delta-WN in P-6m2, B substituting for N, 12.5% B; HSE06; density of states within about 0.4 eV of the Fermi level: 0.375 states/eV per atom
tetragonal Sc₃Zr in P4/mmm, no. 123, (110) slab, 4.5 Å film; HSE06 (remark: doubtful: it includes the strain energy of another functional's geometry); surface energy: 1.13 J/m²
cubic Mn₃Pt in Pm3̄m, no. 221, (311) slab, 6.5 Å film; HSEsol; calculated band gap: 0.00 eV [observed: bulk Mn3Pt (cubic L1_2, Pm-3m): band gap = 0 eV (metallic, no gap)]
tetragonal TaRhCu₂ in I4̄m2, no. 119, V_{Ta} (q = 0) center, 36-atom cell; BLYP; density of states within about 0.4 eV of the Fermi level: 0.473 states/eV per atom
rhombohedral ScMoO₂ in R3̄m, no. 166; rMS-RPBEl; density of states within about 0.2 eV of the Fermi level: 0.458 states/eV per atom; mean Fermi velocity: 4.893 10⁵ m/s
monoclinic Ta₂NbW₅ in P2/m, no. 10; PBEsol+DMFT; largest lasting moment of a d shell in the paramagnet: 0.000 μB; largest instantaneous moment of a d shell: 1.706 μB
NbPdGe in P-62m, neutral Pd-on-Ge antisite (next to 3 Nb and 6 Pd), 27-atom cell, from the pure elements; SevenNet-l3i5 (machine-learned potential); defect formation energy: 1.05 eV
tetragonal LiCaUF₈ in I4̄, no. 82; AM05+U+SOC (remark: doubtful); largest spin moment on one atom: 0.358 μB; largest orbital moment on one atom, in size: 0.392 μB
tetragonal TiSiO₄ in P4̄2₁m, no. 113; GW (G₀W₀@r²SCAN); calculated smallest direct gap: 3.567 eV
stannite-type Cu₂ZnSnSe₄, Mn_{Cu} center, 1 in 8; r2SCAN; lattice constant a: 5.740 Å; lattice constant c: 11.45 Å; mean distance from the doped site to its 4 nearest neighbours: 2.522 Å; change in volume per atom: 1.989 %
monoclinic InGa₃Al₄As₈ in Cm, no. 8, Ge_{As} center (site 5 of 8), 1 in 24; HSE06 (remark: doubtful: it includes the strain energy of another functional's geometry); substitution energy: 2.29 eV
tetragonal MnNi₃ in I4/mmm, no. 139, (100) slab, 8.8 Å film; PBEsol; surface energy: 2.66 J/m²
rhombohedral Ti₃Al₂ in R3̄m, no. 166, V_{Ti} (q = 0) center (next to 6 Al and 8 Ti), 35-atom cell; PBEsol+DMFT; largest lasting moment of a d shell in the paramagnet: 0.491 μB; largest instantaneous moment of a d shell: 1.710 μB
tetragonal RuNi₄Al₅ in P4/mmm, no. 123, Pb_{Al} center (site 3 of 3), 1 in 20; r²SCAN+SOC (remark: doubtful: it includes the strain energy of another functional's geometry); substitution energy: 3.09 eV
L12 TiIr₃ in Pm3̄m, no. 221; LDA; density of states within about 0.4 eV of the Fermi level: 0.751 states/eV per atom
monoclinic Hf₂CoNiSi₂Ge₂ in Pm, no. 6; TASK; density of states within about 0.4 eV of the Fermi level: 0.352 states/eV per atom
trigonal NiSe₂ in P3̄m1, no. 164, two-dimensional (2D) nanosheet, 1 layer; rVV10; ionization potential: 5.13 eV
cubic Sc₃GaN in Pm3̄m, no. 221, V_{N} (q = 0) center, 35-atom cell, from the pure elements; PBEsol; defect formation energy: 5.14 eV
monoclinic SrBi₂O₄ in C2/m, no. 12, Y_{Bi} center (site 1 of 2), 25% Y; HISS+SOC; calculated widest gap near the Fermi level: 3.857 eV; calculated gap between filled and empty levels: 3.857 eV
orthorhombic PbO₂ in Pnma, no. 62, Nb_{Pb} center, 1 in 8; r2SCAN; density of states within about 0.4 eV of the Fermi level: 0.081 states/eV per atom
orthorhombic Hf₄Zr₂AlAs₂ in Amm2, no. 38; HSE06; density of states within about 0.4 eV of the Fermi level: 0.259 states/eV per atom; energy of mixing from Zr6AlAs2 and Hf6AlAs2 in the P-62m structure: 25.92 meV/atom
rhombohedral Tl₂MnSnCl₆ in R3̄, no. 148; SevenNet-0 (machine-learned potential) (remark: not the ground state); elastic constant C11: 34.37 GPa; elastic constant C12: 35.44 GPa; elastic constant C13: 20.86 GPa; elastic constant C33: 33.50 GPa; elastic constant C44: -8.21 GPa
rhombohedral Ca₂AuO₂Cl in R3̄m, no. 166; SevenNet-0 (machine-learned potential); shear modulus (Hill average): 22.06 GPa; Young's modulus (Hill average): 59.39 GPa; elastic constant C11: 96.92 GPa; elastic constant C12: 47.77 GPa; elastic constant C13: 42.02 GPa; elastic constant C33: 124.2 GPa
orthorhombic BaPtGaSnGe in Aem2, no. 39; optB88-vdW; density of states within about 0.4 eV of the Fermi level: 0.366 states/eV per atom